Cs2TiF6 [Fm-3m] by PET-MAD-S 1.6 (machine-learned potential) -> mean atomic volume 20.1 Å3/atom; vs observed: Cs2TiF6 (P-3m1): volume = 18.59 Å³/atom (295 K, diffraction)
TaNb3B4 [Pm-3m] by HSE06 -> mean atomic volume 12.0 Å3/atom
Hf2TaIr [P4/mmm] by PBEsol -> mean atomic volume 18.1 Å3/atom
Ag2RhCl6 [R-3] by LDA -> mean atomic volume 20.4 Å3/atom
Ba3SbClBr2 [P4/mmm] by PBEsol -> mean atomic volume 41.8 Å3/atom
In6Al3GaP4As6 [Pm] by MACE-MPA-0 (machine-learned potential) -> mean atomic volume 25.8 Å3/atom
Sc2Rh4ZnAgB [I4mm] by LDA -> mean atomic volume 13.9 Å3/atom
Sc4BiSe3 [Fmmm] by PBEsol -> mean atomic volume 21.4 Å3/atom
FeCo4PdPt5Cu [Pm] by r2SCAN -> mean atomic volume 13.5 Å3/atom
TaCr2 [I41/amd] by r2SCAN -> mean atomic volume 13.6 Å3/atom; vs observed: TaCr2 (P63/mmc): volume = 14.11 Å³/atom (diffraction)
CuC4NH3I [P-1] by HSE06+D3 -> mean atomic volume 13.2 Å3/atom
Sr2Cu3S2O3 [Imm2] by r2SCAN -> mean atomic volume 15.6 Å3/atom